Simulation summary

Crystal & Symmetry & Case & expt. & Theory & Remark & Result \\
\hline
NbVInC & P-3m1 & - & - & r²SCAN+SOC & - & volume 14.6 Å³ per atom \\
C6H18BGaO & P21/c & - & volume 9.26 Å³/atom (190 K, diffraction) & rVV10 & - & volume 8.4 Å³ per atom \\
LiS & P63/mmc & +4.5% biaxial strain in the (0001) plane & - & DFT (LDA) & - & mean electron effective mass 0.62 electron masses \\
C6H4Br2S & P21/c & at 1 GPa & C6H4Br2S (P21/c) at ambient pressure: volume 14.62 Å³/atom (173 K, diffraction) & rVV10 & - & volume 13.2 Å³ per atom \\
Y2Pt4In3 & P-3m1 & - & - & SevenNet-l3i5 (machine-learned potential) & doubtful: it relaxed to a cell whose proportions differ from the given one's by over 8% & formation energy -0.80 eV per atom \\
PdV2S6 & C2/m & - & - & rev-vdW-DF2 & - & density of states within about 0.2 eV of the Fermi level 0.660 states/eV per atom \\
CsMnSb & P4/nmm & - & ordered moment 4.31 μB (for Mn, at 10 K, by neutron diffraction) & r²SCAN+rVV10 & - & largest spin moment on one atom 4.101 μB \\
double perovskite Sr2AlNbO6 & - & +2.4% uniaxial strain along [111] & - & PET-OMAD-S (machine-learned potential) & - & energy relative to the unstrained cell 5.599 meV/atom; uniaxial stress, positive in tension 6.332 GPa \\
RbAlBiH & P3m1 & - & - & DFT-HSE06 & - & volume 28.3 Å³ per atom \\
HfCrPt6 & P4/mmm & - & - & r²SCAN-L & - & formation energy -0.66 eV per atom \\
Mn2PdNiSb2 & R3m & +2% biaxial strain in the (0001) plane, other dimensions held & - & DFT-r2SCAN & - & computed band gap 0.00 eV \\
Zr4ZnCdC2 & P-6m2 & - & - & WC & - & density of states within about 0.2 eV of the Fermi level 0.745 states/eV per atom \\
Fe4Co8Al3Si & Pm-3m & - & - & PET-OMat-S (machine-learned potential) & - & bulk modulus 204 GPa \\
Rh7Sn3 & C2/m & at 9 GPa & - & DFT-r2SCAN & - & volume 14.9 Å³ per atom \\
NbReS4 & R3m & - & - & r²SCAN+D3(BJ) & - & density of states within about 0.2 eV of the Fermi level 0.617 states/eV per atom \\
Nb7Mn & I4/mmm & - & - & DFT-HSE06 & - & volume 16.9 Å³ per atom \\